Sn$_5$Ge$_7$ (C2) by DFT (PBEsol) => cell volume per atom 24 Å³/atom
ordered HgSe$_{0.8}$Te$_{0.2}$ (I$\bar{4}$m2), +1.5% axial strain in the [100] direction by Stillinger-Weber (force field) => cell volume per atom 29 Å³/atom
GaBPSb (R3m) by PET-OMAD-S (machine-learned potential) => cell volume per atom 19 Å³/atom
Co2AgCu (R3m), +2% biaxial strain in the (0001) plane by SevenNet-0 (machine-learned potential) => cell volume per atom 13 Å³/atom
Ru$_2$Co$_2$PtAl$_5$ (P4mm), -1.2% axial strain in the [001] direction by MACE-MPA-0 (machine-learned potential) => cell volume per atom 13 Å³/atom
ordered Ba$_{0.5}$Ca$_{0.5}$Hf$_{0.5}$Zr$_{0.5}$O$_3$ (I$\bar{4}$), -1% equibiaxial strain in (100) by MACE-MPA-0 (machine-learned potential) => cell volume per atom 14 Å³/atom
AlSb (R$\bar{3}$m), under 2 GPa pressure by r2SCAN meta-GGA => cell volume per atom 22 Å³/atom; vs experiment: AlSb (F-43m) at ambient pressure: volume 28.86 Å³/atom (diffraction)
CdZn$_2$S$_2$Se (P3m1) by Stillinger-Weber (force field) => cell volume per atom 22 Å³/atom
RbH$_8$InN$_4$ (P4/n), -0.75% equibiaxial strain in (001) by DFT (PBEsol) => cell volume per atom 11 Å³/atom
FeOF (Pmn2$_1$) by PET-OMat-S (machine-learned potential) => cell volume per atom 12 Å³/atom
PtAgCuAl (Pmmm), -1% equibiaxial strain in (001) by EAM (force field) (remark: doubtful: it relaxed to a cell whose proportions differ from the given one's by over 8%) => cell volume per atom 15 Å³/atom
β-Sb$_2$Te$_3$ (C2/m) by PBE+D3(BJ) => cell volume per atom 31 Å³/atom; vs experiment: Sb2Te3 (R-3m): volume 31.97 Å³/atom (302 K, diffraction)
BaSrRu2O6 (P4/mmm), -1% uniaxial strain along [110] by SevenNet-0 (machine-learned potential) => cell volume per atom 13 Å³/atom
SnPBr (P3m1) by PBE+D3(BJ) => cell volume per atom 26 Å³/atom
PbSb (P6/mmm) by r2SCAN meta-GGA => cell volume per atom 30 Å³/atom
AlGaMgO$_4$ (R3m), +2.4% equibiaxial strain in (11$\bar{2}$0) by PET-MAD-S 1.6 (machine-learned potential) => cell volume per atom 11 Å³/atom